In₂AlGaS₃Se (space group Pm, monoclinic) by PBEsol => V/N 22.0 A^3/atom
Al₄TeSSe₂ (space group P3m1, trigonal) by LDA => V/N 24.7 A^3/atom
Pb3CdS2Te2 (space group C2/m) by PBEsol => V/N 27.8 A^3/atom
SnSi₃O₈ (space group C2, monoclinic) by rigid-ion Morse (force field) => V/N 14.8 A^3/atom
Ti₂NbVO₈ (space group C222, orthorhombic) by PBE => V/N 12.0 A^3/atom
Ga3PAsSb (space group P3m1) by PBEsol => V/N 23.7 A^3/atom
SnSSe (space group P3m1) by LDA => V/N 23.2 A^3/atom
Bi₄Sb₂Se₃Te₆ (space group Cm, monoclinic) by PBE+D3(BJ) => V/N 31.1 A^3/atom
ZrCoH3 (space group Cmcm) by PET-OMat-S (machine-learned potential) => V/N 7.9 A^3/atom
beta-lead(II) oxide by PBE+D3 => V/N 20.3 A^3/atom; vs lab value: volume = 19.22 Å³/atom (diffraction)
BiInTe₃ (space group C2/m, monoclinic) by PET-OMat-S+D3(BJ) (machine-learned potential) => V/N 32.1 A^3/atom
YSc4GaN6 (space group Cmmm) by PBEsol => V/N 11.5 A^3/atom
YAlN₂ (space group P4/mmm, tetragonal) by PBEsol => V/N 11.9 A^3/atom
KAgHN (space group R3m, rhombohedral) by SevenNet-0 (machine-learned potential) => V/N 16.9 A^3/atom
PtSeTe (space group P3m1, trigonal) by optB88-vdW => V/N 24.2 A^3/atom
wurtzite zinc selenide (space group P6₃mc, hexagonal) by PET-OMat-S (machine-learned potential) => V/N 23.6 A^3/atom; vs lab value: volume = 22.39 Å³/atom (diffraction)